Calculated properties

compound; space group; system; method; remark; result; expt.
Ta2SnSe6; C2/m; sheet, 1 layer; PBE+D3(BJ); -; formation energy -0.48 eV per atom; -
Mg3Cu3Ag2; C222; -; DFT-LDA; -; formation energy -0.07 eV per atom; -
BiSbTe3; -; neutral Sb vacancy in a sheet, 20-atom cell; GGA-PBEsol; doubtful: the moment doesn't fit the electron count, so bands are partly filled on this k-mesh; "net spin moment of the cell 0.756 μB; largest spin moment on one atom 0.049 μB"; -
Ag4SO; P-43m; -; MACE-MPA-0 (machine-learned potential); -; "shear modulus (Hill average) 5.19 GPa; Young's modulus (Hill average) 15.10 GPa; elastic constant C11 58.86 GPa; elastic constant C12 51.76 GPa; elastic constant C44 6.70 GPa; Poisson's ratio (Hill average) 0.454"; -
ZrTiS6; -; sheet; GGA-PBEsol; doubtful; electron affinity 5.22 eV; -
LuNi2B2C; I4/mmm; N substituting for B, 25% N; GGA-PBEsol; doubtful: the average over energy may be far from the value at the Fermi level itself, and can even change the other way; density of states within about 0.4 eV of the Fermi level 0.443 states/eV per atom; -
NaBi; -; film with its surfaces parallel to the (110) planes, film thickness ~12 Å, {100}-oriented with respect to the parent cubic axes; RPBE; doubtful; density of states within about 0.2 eV of the Fermi level 0.615 states/eV per atom; -
Fe2InSb(100); P21; slab thickness = 10.0 Å; GGA-PBEsol; -; "density of states within about 0.2 eV of the Fermi level 0.767 states/eV per atom; spin polarisation near the Fermi level -37.20 %; largest spin moment on one atom 2.303 μB"; -
h-GaTe; -; 2D sheet, number of layers: 1; PBE+D3(BJ); -; calculated smallest direct gap 1.899 eV; GaTe (P63/mmc): smallest direct gap = 1.45 eV (film, optical transmission)
In2GaAlS6; R3; -; PW91; doubtful: it includes the strain energy of another functional's geometry; formation energy -0.71 eV per atom; -
B2 TiRu; Pm-3m; (110) surface, 12.9 Å film; PET-MAD-S 1.6 (machine-learned potential); -; surface energy 2.78 J/m²; -
Mo2S3Se; Pmn21; -; HSE; -; "calculated widest gap near the Fermi level 1.304 eV; calculated gap between filled and empty levels 1.304 eV"; Mo2S3Se (alloy, P63/mmc): optical gap = 1.79 eV (1 layer, photoluminescence)
MoRu(11-20); P-6m2; slab thickness = 6.8 Å; revPBE; doubtful: it includes the strain energy of another functional's geometry; surface energy 2.48 J/m²; -
Al3NPSb; Cm; -; GGA-PBEsol; -; density of states within about 0.2 eV of the Fermi level 0.178 states/eV per atom; -
TaMoS4; Pm; 2D sheet, number of layers: 2; DFT-LDA; doubtful: the average over energy may be far from the value at the Fermi level itself, and can even change the other way; density of states within about 0.2 eV of the Fermi level 0.447 states/eV per atom; -
Ta2TiVO8; Cm; -; GGA-PBEsol; -; formation energy -2.94 eV per atom; -
Si2CGe; Cm; point defect Vac_{Si}^{0} (site 1 of 6), 36-atom simulation cell, with respect to the elemental phases; GGA-PBE; doubtful: it includes the strain energy of another functional's geometry; formation energy -0.35 eV; -
InSn(010); C2/m; slab thickness = 5.7 Å; GGA-PBE; -; surface energy 0.29 J/m²; -
Cs2SnI6 double perovskite(111); -; slab thickness = 7.0 Å; PBE0@PBE; -; electron affinity 4.67 eV; -
PtNiAlAs(100); Pmn21; slab thickness = 3.7 Å; GGA-PBE; -; work function 4.29 eV; -
Pb2MoWO8; I-4; -; GGA-PBE; -; hole mass (harmonic mean over directions) 1.495 m_e; -
ZnHgTe2(11-20); R3m; slab thickness = 9.0 Å; r2SCAN+rVV10; -; surface energy 0.30 J/m²; -
zircon-type HfSiO4; -; point defect Sc_{Hf}, 1-in-6 replacement; GGA-PBEsol; -; "lattice constant a 6.565 Å; lattice constant c 5.972 Å; mean distance from the doped site to its 8 nearest neighbours 2.213 Å; change in volume per atom 0.310 %"; -
GaAlNAs; R3m; point defect Vac_{Al}^{0}, 28-atom simulation cell; PBE+D3; -; density of states within about 0.4 eV of the Fermi level 0.148 states/eV per atom; -